NaBaSi (Cmcm) was studied in r2SCAN+rVV10, where its volume equals 33 Å³/atom.

Within r2SCAN+rVV10, BiSbSeBr (R-3m, #166) is found to have a volume of 32 Å³/atom.

NaBiO2 (C2/c) was studied in r2SCAN+rVV10, where its volume equals 15 Å³/atom. Measurements on it find a volume of 15.60 Å³/atom (diffraction).

Within r²SCAN, Ga2Cu2Te3Se (C2, #5) is found to have a volume of 26 Å³/atom.

Zn2Mg (I41/amd, #141) was studied in r²SCAN, where its volume equals 16 Å³/atom. In the lab, Zn2Mg (P63/mmc) shows a volume of 16.23 Å³/atom (diffraction).

Within r²SCAN, Zr4SiC3 (P63/mmc, #194) is found to have a volume of 15 Å³/atom.

HfSc2N3 (Immm, #71) was studied in r²SCAN, where its volume equals 11 Å³/atom.

Within r2SCANh, Ga2BAs3O12 (P63/m, #176) is found to have a volume of 12 Å³/atom.